Calculated properties

| Crystal | Space group | Theory | Remark | Result | observed |
|---|---|---|---|---|---|
| KCaCo2Cl8 | P-1 | r2SCAN+U+rVV10 | - | ΔE_hull 98 meV atom⁻¹; D_calc 2.56 g/cc | - |
| Ta2V3P2 | C2/m | DFT-r2SCAN | metallic, and in good metals electrons carry most of the heat | K/G 2.31; longitudinal acoustic velocity 6.05 km s⁻¹; sound velocity vT (shear mode) 3.17 km s⁻¹; mean sound speed 3.55 km s⁻¹; θD 438 K; κL,min 1.2 W/m-K | - |
| β-As2Te3 | R-3m | r2SCAN+rVV10 shifted to the HSE06 gap | - | theoretical offset of the absorption onset above the band gap 0.12 eV; direct absorption onset at α = 10 μm⁻¹ 0.92 eV; direct optical absorption coefficient α at λ = 589 nm 150 per μm; ideal PCE at 0.5 μm absorber thickness (direct transitions only) 14.7 % | - |
| Y2HfPt2 | P4/mbm | DFT-r2SCAN | - | real part of the dielectric function at 633 nm 0.41; imaginary part of the dielectric function at 633 nm 22 | - |
| Y2PdGe3 | Pmm2 | DFT-r2SCAN | - | interband imaginary permittivity ε″ at 3 eV 13; interband imaginary permittivity ε″ at 5 eV 8.5 | - |
| CsNBr | P-3m1 | r2SCAN+rVV10 | - | nearest-neighbour spacing d(N–N) 1.10 Å; shortest Cs–Br distance 3.55 Å | - |
| LiBeH3 | P-1 | DFT-r2SCAN | - | mean atomic volume 8.1 Å3/atom | LiBeH3 (Pnma): volume = 6.30 Å³/atom (diffraction) |
| MoCo2Rh | Ama2 | DFT-r2SCAN | - | EFG Vzz (Mo) -3.09 ×10²¹ V/m²; EFG asymmetry parameter η at the Mo site 0.98; abs(CQ) for Mo 1.64 MHz; highest ν_NQR(Mo) 0.436 MHz; EFG Vzz (Rh) 4.37 ×10²¹ V/m²; EFG asymmetry parameter η at the Rh site 0.63 | - |